DFT results

compound; space group; system; method; cell volume per atom [A^3/atom]; experimental value
zinc-blende aluminium nitride; -; -; PBEsol; 10.5; AlN (P63mc): volume 10.43 Å³/atom (diffraction)
Cs1 H2 K1 Pt1; R3m, no. 160; -; TM; 27.9; -
Nb1 Pt2 Ru4 Ta1; I4/mmm, no. 139; -; HISS; 14.4; -
Nb2WMo; Cmm2; -; MS-PBEl; 16.6; -
Pb3 S2 Se3 Sn2; R3m, no. 160; -1.5% biaxial strain in the (11-20) plane; rMS-RPBEl; 27.3; -
C1 N1 Ru1 Ta1; Amm2, no. 38; -; r2SCAN; 10.5; -
rhombohedral KIO3; R3m; -; LDA; 16.1; KIO3 (P1): volume 17.78 Å³/atom (diffraction)
As3 Cd2 Ge2 P1; C2, no. 5; -; HISS; 24.1; -
scandium orthovanadate (ScVO₄); P2/c, no. 13; -; r2SCAN; 10.2; ScVO4 (I41/amd): volume 11.72 Å³/atom (diffraction)
As2 Cd2 P1 Sb1 Si2; C2, no. 5; -; HSE06; 24.7; -
Cu1 Nb1 Ru1 W1; P2/m, no. 10; -; BEEF-vdW; 15.1; -
ScMoN3; Pmc21; -; r2SCAN-L; 11.9; -